First-principles data

## Cu3SbS4 (P-43m)
PET-MAD-S 1.6 (machine-learned potential) results
min. optical phonon freq. at Γ (imag. as negative): 43.99 cm⁻¹

## cubic Cu4CoNb (#216), (001)-plane biaxial strain: -1.5%
r2SCAN+rVV10 results
V/N: 12 Å^3/atom

## rhombohedral HfPbS3 (#161), (0001)-plane biaxial strain: -2.4%
PET-OMat-S (machine-learned potential) results
energy relative to the unstrained structure: 10.94 meV atom⁻¹
mean in-plane stress σ∥ (positive = tensile): -3.134 GPa

## Hf3Pt (Cmcm)
DFT-r2SCAN results
B0: 131 GPa

## Ba2GaTaO6 (Fm-3m)
DFT-PBEsol results
B0: 169 GPa

## Rh2Ni (C2/m), on the lattice of Co2Ni
PBEsol+DMFT results
largest long-lived d-shell local moment in the paramagnetic state: 0.183 μ_B
maximum equal-time d-shell moment: 1.266 μ_B
quasiparticle mass renormalisation: 1.373

## NbNO2F6 (C2/m)
r2SCAN+D3(BJ) results
remark: doubtful
average distance from each atom to its closest neighbor: 1.673 Å
lattice parameter a: 8.866 Å
length of lattice vector b: 5.984 Å
cell parameter along the c axis: 4.979 Å
angle β between the conventional lattice vectors a and c: 91.48 °
average of the 6 shortest interatomic distances from the Nb site: 1.906 Å

## tetragonal ordered Zr0.5Ti0.5PdCuAl (#115), +1.5% strain applied along the [001] axis
TPSS results
N(E) within ~0.2 eV of EF: 0.461 states/eV per atom

## orthorhombic ordered In0.5Al0.5P0.25As0.75 (#65)
mBEEF results
V/N: 20 Å^3/atom

## orthorhombic GeSe2 (germanium diselenide) (#43), (100)-plane biaxial strain: -2.4%
PET-OMat-S+D3(BJ) (machine-learned potential) results
energy relative to the unstrained structure: 4.641 meV atom⁻¹
mean in-plane stress σ∥ (positive = tensile): -1.145 GPa

## Pt2SSe3, sheet
DFT-PBEsol results
remark: doubtful
EA: 4.6 eV

## trigonal Al2YLaO6 (#164)
WC results
average electron effective mass: 0.39 m_0

## tetragonal Ni8IrCoNb2 (#115), -0.8% strain applied along the [100] axis
optPBE-vdW results
net magnetization: 0.2 Bohr magnetons per atom

## monoclinic Zn6SSe2Te3 (#6)
DFT-PBEsol results
V/N: 24 Å^3/atom

## Mg6TiO8 (Fm-3m), +2% uniaxial strain along [001], other dimensions held
PET-OMAD-S (machine-learned potential) results
min. optical phonon freq. at Γ (imag. as negative): 178.7 cm⁻¹

## orthorhombic PdZr2Si2 (#71), at 1.5 GPa
v2-sregTM results
N(E) within ~0.2 eV of EF: 0.609 states/eV per atom

## C11H20N2O3 (P1), at 4 GPa
rMS-RPBEl results
remark: doubtful
direction-averaged hole mass mh (harmonic mean): 3.755 m_0

## tetragonal ZnMo (#139), (100)-plane biaxial strain: -1%
DFT-r2SCAN results
cell parameter along the c axis: 11.81 Å
ρ: 9.142 g/cm3
average distance from each atom to its closest neighbor: 2.628 Å
minimum first-shell coordination distance d_min of Zn: 2.623 Å
maximum first-shell bond length around zinc: 3.153 Å
perpendicular strain ε⊥ along the (100) normal: 0.754 %

## monoclinic C5FeO5 (#15)
DFT (LDA) results
average electron effective mass: 5.04 m_0

## cubic RhFeReGe (#216)
DFT-HSE06 results
remark: doubtful
E_f: 0.2 eV per atom

## wurtzite aluminum nitride (#186), +3% [1-100]/[11-20] shear strain
PET-OMAD-S (machine-learned potential) results
energy relative to the unstrained structure: 3.521 meV atom⁻¹
shear component of the stress tensor: 3.550 GPa

## Na2LiCu3Si6 (R32)
DFT-HSE06 results
theoretical band-gap energy: 0.0 eV

## monoclinic C12H14N4O2 (#14), at 4.5 GPa
HSE06+D3 results
lattice parameter a: 7.920 Å
length of lattice vector b: 7.813 Å
cell parameter along the c axis: 8.832 Å
ρ: 1.734 g/cm3
average distance from each atom to its closest neighbor: 1.147 Å
minimum first-shell coordination distance d_min of C: 1.075 Å
observed: C12H14N4O2 (P21/c): a = 8.165, b = 8.7 Å (288 K, X-ray diffraction, on the paper's own axes)

## tetragonal RhTi, -1.5% strain applied along the [001] axis
TM results
V/N: 15 Å^3/atom
observed: unstrained RhTi (P4/mmm): volume = 14.95 Å³/atom (diffraction)